DFT results

r2SCANh run on brown phase CuNd2BaO5 finished: lattice constant a = 6.708 Å, unit-cell parameter c = 5.814 Å; vs measured: a = 6.703, c = 5.819 Å (diffraction)
r2SCAN+D4 run on B1 rubidium fluoride finished: ω_max(Γ) with LO-TO splitting = 275 1/cm, ω_LO(q → 0) = 275 1/cm; vs measured: zone-centre LO phonon 286 cm⁻¹ (infrared reflectivity oscillator fit)
rev-vdW-DF2 run on BaLiB9O15 (space group R-3c, #167) finished: V/N = 11.6 Å³ per atom; vs measured: volume 11.43 Å³/atom (diffraction)
RPBE run on Ni3TeO6 (space group R3) finished: net magnetic moment μ = 0.20 μB per atom
HSE06 run on uranium trisilicide (space group Pm-3m, #221) finished: ΔE_f = -0.42 eV/atom; vs measured: formation enthalpy -31.2 kcal/mol (298 K)
r2SCAN+rVV10, corrected for spin-orbit coupling run on AuYGe (space group P63mc, #186) finished: ΔE_f = -0.95 eV/atom
HSE06 run on N6H24Sb4S3O12F12 (space group P3, #143) (remark: it relaxed far from the starting structure) finished: calculated band gap = 5.58 eV
revTPSS run on NiTa2O6 (space group P42/mnm) finished: ΔE_f = -2.34 eV/atom